First-principles data

PBE+U predicts that NaMnGe3O8 in P-1 has a cell length a of 7.389 Å, a unit-cell edge length b of 7.605 Å and a lattice parameter c of 8.079 Å.
HSE03 gives 2H-GaP a computed minimum direct band gap of 1.902 eV. Experiment gives GaP (wurtzite, P63mc) a band gap of 2.13 eV (nanostructure, 4 K).
DFT-PBE gives cubic CsPbF<sub>3</sub> in Pm-3m (-2% equibiaxial strain in (001)) a density ρ of 5.792 g/cm3, a mean nearest-neighbour distance of 2.612 Å, a shortest bond length from F to its first coordination sphere of 2.399 Å, a longest center-to-vertex distance in the F coordination polyhedron of 2.473 Å and an out-of-plane strain normal to (001) of 1.040 %. Experimentally, unstrained CsPbF3 (Pm-3m) has a density of 6 g/cm³.
CHGNet 0.3.0 (machine-learned potential) predicts that a sheet of WSeTe (uniaxial strain ε<sub>xx</sub> = +1.5%, x ∥ shortest lattice vector) has an energy relative to the unstrained structure of 1.289 meV/atom and a uniaxial stress (tension positive) of 0.792 N/m.
DFT-PBEsol gives alpha-AlPO<sub>4</sub> (-1.5% [11-20] uniaxial strain) a computed VBM–CBM gap of 5.68 eV. Experimentally, unstrained AlPO4 (phase not stated) has an optical gap of 8.1 eV.
DFT-PBE gives HfS<sub>2</sub> in I4<sub>1</sub>/amd a ΔH<sub>f</sub> of -1.46 eV per atom.
Stillinger-Weber (force field) predicts that wurtzite CdSe in P6<sub>3</sub>mc (+3% [0001] uniaxial strain) has a V/N of 28.1 Å³ per atom. As measured, unstrained CdSe (P63mc) has a volume of 28.05 Å³/atom (diffraction).
SevenNet-0 (machine-learned potential) predicts that HfTi<sub>3</sub>NbN<sub>5</sub> in R3m has a lowest optical phonon frequency at Γ (imaginary shown as negative) of 84.09 cm-1.
MACE-MPA-0 (machine-learned potential) predicts that Cu2CdSnO4 in P312 has a V/N of 14.6 Å³ per atom.
PBE0@PBE predicts that Cd<sub>5</sub>ZnSSe<sub>5</sub> in Pm has a computed VBM–CBM gap of 2.10 eV.
DFT (LDA) gives RuO<sub>4</sub> in C2/c (+1.6% [001] uniaxial strain) a computed VBM–CBM gap of 2.31 eV.
DFT-PBEsol predicts that Li<sub>4</sub>C<sub>2</sub>PN<sub>3</sub> in Amm2 has a V/N of 14.4 Å³ per atom.
DFT-PBE gives CuCo<sub>2</sub> in P-3m1 (remark: doubtful: it includes the strain energy of another functional's geometry) a ΔH<sub>f</sub> of 0.09 eV per atom.
PBE0@PBE gives ZrI4 in P-43m (+1% biaxial strain in the (001) plane) a computed VBM–CBM gap of 4.39 eV.
DFT-PBEsol predicts that a sheet of Al4TeSe2S has a hole effective mass (harmonic mean over directions) of 0.233 m0.
r²SCAN+SOC predicts that ordered Sn<sub>0.375</sub>Si<sub>0.125</sub>Ge<sub>0.5</sub> in P-43m has a V/N of 26.7 Å³ per atom.
hybrid DFT (HSE06) predicts that BiFeO<sub>3</sub> in C2/m (remark: not the ground state) has a net magnetization of 0.87 μB/atom. Measurements on BiFeO3 (perovskite) find a saturation moment per atom of 0.01 μB (in a saturating field, 5 K, weak ferromagnetism of canted antiferromagnet, epitaxial film, SQUID magnetometry).
DFT (LDA) predicts that InBP2 in R3m has a ΔH<sub>f</sub> of 0.13 eV per atom.
DFT-PBEsol gives Al2Te3 in R3 (remark: doubtful) a static k value of 12.5.
DFT-PBEsol predicts that Pt<sub>3</sub>Zn<sub>3</sub>As<sub>2</sub> in Pmm2 (using the Pt<sub>3</sub>Zn<sub>3</sub>Sb<sub>2</sub> cell parameters) has a density of states within about 0.2 eV of the Fermi energy of 0.486 states/eV per atom.
DFT-PBEsol gives ordered Ge<sub>0.5</sub>Si<sub>2.5</sub>N<sub>4</sub> in Pm (-0.5% equibiaxial strain in (010)) an energy relative to the unstrained structure of 0.953 meV/atom and a ⟨σ<sub>∥</sub>⟩ (tension positive) of -2.648 GPa.
DFT-PBEsol gives Pd<sub>2</sub>Ni<sub>2</sub>SiGe<sub>3</sub> in Pm (+1% equibiaxial strain in (001)) a density of states within about 0.2 eV of the Fermi energy of 0.288 states/eV per atom, an energy relative to the unstrained structure of 1.799 meV/atom and a ⟨σ<sub>∥</sub>⟩ (tension positive) of 2.015 GPa.
DFT-PBE predicts that ScNbO<sub>4</sub> in P-4m2 (P = 4 GPa) has a V/N of 10.6 Å³ per atom.
PET-OMat-S+D3(BJ) (machine-learned potential) predicts that SrGaGeH in P3m1 (-2% biaxial strain in the (10-10) plane) has a V/N of 18.1 Å³ per atom.